First-principles data

Within r²SCAN, trisilver phosphate (space group Pmn21) is found to have an elastic constant C11 of 125 GPa, an elastic constant C12 of 60.6 GPa, an elastic constant C13 of 63.8 GPa, an elastic constant C22 of 107 GPa, an elastic constant C23 of 55.4 GPa and an elastic constant C33 of 85.9 GPa.

Within r²SCAN, BiCl2KO4S (space group P212121) is found to have an elastic constant C44 of 12.0 GPa, an elastic constant C55 of 12.4 GPa and an elastic constant C66 of 9.8 GPa.

O11Pb9Ti (space group P4) was studied in r2SCAN+rVV10 and r2SCAN, where its elastic constant C16 equals -31.2 GPa.

Within r²SCAN, AlGaS5Sr2 (space group Cmc21) is found to have an elastic constant C11 of 134 GPa, an elastic constant C12 of 38.4 GPa, an elastic constant C13 of 28.3 GPa, an elastic constant C22 of 59.8 GPa, an elastic constant C23 of 41.9 GPa and an elastic constant C33 of 83.8 GPa.

Within r²SCAN, AgCu2PS4 (space group I-42m) is found to have an elastic constant C11 of 106 GPa, an elastic constant C12 of 71.4 GPa, an elastic constant C13 of 66.5 GPa, an elastic constant C33 of 93.4 GPa, an elastic constant C44 of 30.8 GPa and an elastic constant C66 of 40.8 GPa.

Within r2SCAN and HSE06, Eu3GaO6 (space group Cmc21) is found to have an elastic constant C11 of 218 GPa, an elastic constant C12 of 74.2 GPa, an elastic constant C13 of 90.4 GPa, an elastic constant C22 of 218 GPa, an elastic constant C23 of 89.3 GPa and an elastic constant C33 of 269 GPa.

Within r²SCAN, Cu2MgS3SeSi (space group Cm) is found to have an elastic constant C11 of 129 GPa, an elastic constant C12 of 46.9 GPa, an elastic constant C13 of 60.9 GPa, an elastic constant C22 of 128 GPa, an elastic constant C23 of 65.2 GPa and an elastic constant C33 of 95.9 GPa.

Within r2SCAN+rVV10 and r2SCAN, CdMoTeO6 (space group P-421m) is found to have an elastic constant C11 of 123 GPa, an elastic constant C12 of 90.1 GPa, an elastic constant C13 of 31.4 GPa, an elastic constant C33 of 90.2 GPa, an elastic constant C44 of 19.0 GPa and an elastic constant C66 of 44.6 GPa.

Se (space group C2221) was studied in r2SCAN+rVV10 and r2SCAN, where its elastic constant C44 equals 13.6 GPa, its elastic constant C55 equals 3.1 GPa and its elastic constant C66 equals 4.0 GPa.

BaS4Sn3 (space group Pm) was studied in r2SCAN+rVV10 and r2SCAN, where its elastic constant C46 equals -0.6 GPa.

Within r2SCAN and HSE06, Gd2O6W (space group P212121) is found to have an elastic constant C11 of 233 GPa, an elastic constant C12 of 103 GPa, an elastic constant C13 of 109 GPa, an elastic constant C22 of 228 GPa, an elastic constant C23 of 93.3 GPa and an elastic constant C33 of 213 GPa.

Within r2SCAN+rVV10 and r2SCAN, CdMg2Se3 (space group Cc) is found to have an elastic constant C44 of 13.8 GPa, an elastic constant C55 of 14.0 GPa, an elastic constant C66 of 18.9 GPa, an elastic constant C15 of 7.0 GPa, an elastic constant C25 of -7.1 GPa and an elastic constant C35 of -0.1 GPa.

Na2ZnSi2O6 (space group Fdd2) was studied in r²SCAN, where its elastic constant C44 equals 45.0 GPa, its elastic constant C55 equals 54.8 GPa and its elastic constant C66 equals 44.4 GPa.

Within r²SCAN, trilithium heptaphosphide (space group P212121) is found to have an elastic constant C11 of 50.1 GPa, an elastic constant C12 of 20.6 GPa, an elastic constant C13 of 18.0 GPa, an elastic constant C22 of 38.8 GPa, an elastic constant C23 of 18.3 GPa and an elastic constant C33 of 37.6 GPa.

Measurements on Te (P3121) find a C11 of 34.4 GPa (single crystal), a C12 of 8.45 GPa (single crystal), a C13 of 24.5 GPa (single crystal), a C33 of 72.2 GPa (trigonal, single crystal) and a C44 of 31.8 GPa (single crystal). Within r2SCAN+rVV10 and r2SCAN, trigonal tellurium is found to have an elastic constant C11 of 33.0 GPa, an elastic constant C12 of 8.0 GPa, an elastic constant C13 of 23.1 GPa, an elastic constant C33 of 71.8 GPa, an elastic constant C44 of 32.6 GPa and an elastic constant C14 of 12.5 GPa.

Within r²SCAN, Ta12MoO33 (space group C2) is found to have an elastic constant C46 of 2.3 GPa.

O5SrTi2 (space group C2) was studied in r²SCAN, where its elastic constant C44 equals 100 GPa, its elastic constant C55 equals 57.2 GPa, its elastic constant C66 equals 78.2 GPa, its elastic constant C15 equals 0.4 GPa, its elastic constant C25 equals -10.2 GPa and its elastic constant C35 equals -7.0 GPa.

Within r2SCAN+rVV10 and r2SCAN, Bi2Ge2Te5 (space group R3m) is found to have an elastic constant C11 of 71.1 GPa, an elastic constant C12 of 22.6 GPa, an elastic constant C13 of 16.8 GPa, an elastic constant C33 of 40.6 GPa, an elastic constant C44 of 13.0 GPa and an elastic constant C14 of 3.7 GPa.

Within r2SCAN+rVV10 and r2SCAN, Ag2CdSe2SiTe2 (space group C2) is found to have an elastic constant C11 of 54.7 GPa, an elastic constant C12 of 37.3 GPa, an elastic constant C13 of 34.8 GPa, an elastic constant C22 of 58.6 GPa, an elastic constant C23 of 43.7 GPa and an elastic constant C33 of 68.5 GPa.

F4GeMg (space group C2) was studied in r2SCAN+rVV10 and r2SCAN, where its elastic constant C46 equals -8.0 GPa.

Cu2B2Se3S (space group C2) was studied in r²SCAN, where its elastic constant C44 equals 72.3 GPa, its elastic constant C55 equals 47.3 GPa, its elastic constant C66 equals 78.8 GPa, its elastic constant C15 equals -18.9 GPa, its elastic constant C25 equals 3.7 GPa and its elastic constant C35 equals 12.8 GPa.

Within r2SCAN+U and HSE06, CrF6GaIn (space group C2) is found to have an elastic constant C44 of 10.7 GPa, an elastic constant C55 of 9.8 GPa, an elastic constant C66 of 12.3 GPa, an elastic constant C15 of 2.7 GPa, an elastic constant C25 of -4.9 GPa and an elastic constant C35 of -1.3 GPa.

O9SnV3 (space group Cc) was studied in r2SCAN+U and HSE06, where its elastic constant C11 equals 63.8 GPa, its elastic constant C12 equals 29.3 GPa, its elastic constant C13 equals 12.2 GPa, its elastic constant C22 equals 91.8 GPa, its elastic constant C23 equals 34.9 GPa and its elastic constant C33 equals 67.9 GPa.

AlCa2O5Rh (space group Cmc21) was studied in r²SCAN, where its elastic constant C44 equals 62.6 GPa, its elastic constant C55 equals 51.5 GPa and its elastic constant C66 equals 70.2 GPa.

Within r2SCAN+U and HSE06, CrVAsO6 (space group P42nm) is found to have an elastic constant C11 of 338 GPa, an elastic constant C12 of 207 GPa, an elastic constant C13 of 171 GPa, an elastic constant C33 of 489 GPa, an elastic constant C44 of 148 GPa and an elastic constant C66 of 249 GPa.

Br7Nb3S (space group P3m1) was studied in r2SCAN+rVV10 and r2SCAN, where its elastic constant C11 equals 107 GPa, its elastic constant C12 equals 29.9 GPa, its elastic constant C13 equals 9.9 GPa, its elastic constant C33 equals 36.2 GPa, its elastic constant C44 equals 8.8 GPa and its elastic constant C14 equals 2.2 GPa.

Within r2SCAN+rVV10 and r2SCAN, O17Pb15Ti (space group Pmm2) is found to have an elastic constant C44 of 25.5 GPa, an elastic constant C55 of 24.1 GPa and an elastic constant C66 of 64.5 GPa.

Sr2MgP2 (space group Cmc21) was studied in r2SCAN+rVV10 and r2SCAN, where its elastic constant C11 equals 107 GPa, its elastic constant C12 equals 28.5 GPa, its elastic constant C13 equals 29.2 GPa, its elastic constant C22 equals 81.9 GPa, its elastic constant C23 equals 34.4 GPa and its elastic constant C33 equals 69.3 GPa.

Within r²SCAN, GaHo3S6 (space group Cmc21) is found to have an elastic constant C44 of 26.4 GPa, an elastic constant C55 of 28.7 GPa and an elastic constant C66 of 26.1 GPa.

CaAg2SiS4 (space group I222) was studied in r²SCAN, where its elastic constant C11 equals 104 GPa, its elastic constant C12 equals 37.8 GPa, its elastic constant C13 equals 50.3 GPa, its elastic constant C22 equals 72.1 GPa, its elastic constant C23 equals 32.0 GPa and its elastic constant C33 equals 51.3 GPa.

AgBi5S8 (space group F-43m) was studied in r2SCAN+rVV10 and r2SCAN, where its elastic constant C11 equals 68.0 GPa, its elastic constant C12 equals 53.4 GPa and its elastic constant C44 equals 8.8 GPa.

MnNiO7P2 (space group C2) was studied in r2SCAN+U and HSE06, where its elastic constant C44 equals 84.9 GPa, its elastic constant C55 equals 73.2 GPa, its elastic constant C66 equals 30.2 GPa, its elastic constant C15 equals 5.5 GPa, its elastic constant C25 equals 25.3 GPa and its elastic constant C35 equals 16.0 GPa.